DFT results

rhombohedral SnZrPb₂O₆ [#160] by GGA-PBEsol -> harmonic average of the effective mass of holes over crystal directions 0.873 m₀
HfSeO5 [Pnma] by SevenNet-l3i5 (machine-learned potential) -> lowest ω_opt(Γ) (< 0 if imaginary) -57.74 1/cm
rhombohedral CdZrO₃ (cadmium zirconate) [#161], ε = +3% along [1-100], all other strain components zero by GGA-PBE -> conduction-band effective mass 0.41 m₀
tetragonal CrTaN₂ [#123], ε_biax = +1.5% in the (001) plane by GGA-PBEsol -> cell length a 3.073 Å, c lattice constant 4.204 Å, ρ_calc 10.91 g cm⁻³, ⟨d_NN⟩ 2.102 Å, minimum distance from N to its nearest neighbors 2.102 Å, longest N bond length in the first coordination shell 2.173 Å
tetragonal NiFe₄ [#139] by PET-OMat-S (machine-learned potential) -> volume per atom 11.5 Å³/atom
Bi2O2Se [I4/mmm] by DFT-LDA (remark: doubtful: the gap is so narrow that the bands may be inverted) -> harmonic average of the effective mass of holes over crystal directions 0.477 m₀ [measured: hole mass 0.3 m_e (single crystal, transverse, ARPES)]
trigonal Ag₃CsO₂ [#164] by revPBE -> harmonic average of the effective mass of holes over crystal directions 0.888 m₀
tetragonal Zr₂CaBaO₆ [#123], same cell size and shape as BaSrZr₂O₆ by SevenNet-l3i5 (machine-learned potential) -> B_0 145 GPa
vacancy-ordered double perovskite rubidium hexabromostannate, ε_biax = -1.5% in the (001) plane by CHGNet 0.3.0+D3(BJ) (machine-learned potential) -> volume per atom 33.5 Å³/atom
rhombohedral LiHTa₂O₆ [#146] by GGA-PBEsol (remark: doubtful) -> c lattice constant 14.74 Å
In3Sn2 [C2/m] by GGA-PBE -> E_form 0.03 eV atom⁻¹
monoclinic SnRe₃S₆Se₂ [#6] by PBE+D3(BJ) -> density of states within about 0.4 eV of the Fermi energy 0.307 states/eV per atom
orthorhombic TaVO₄ [#36] by GGA-PBEsol -> magnetic moment per atom 0.00 μB per atom
RuPd2NiGe2 [P-4m2] by LAK -> E_form -0.27 eV atom⁻¹
monoclinic TiSiO₄ (titanium orthosilicate) [#5] by GGA-PBEsol -> volume per atom 20.6 Å³/atom
Hf2Ti2VN5 [I4/mmm], at 16 GPa by GGA-PBE -> calculated band gap 0.00 eV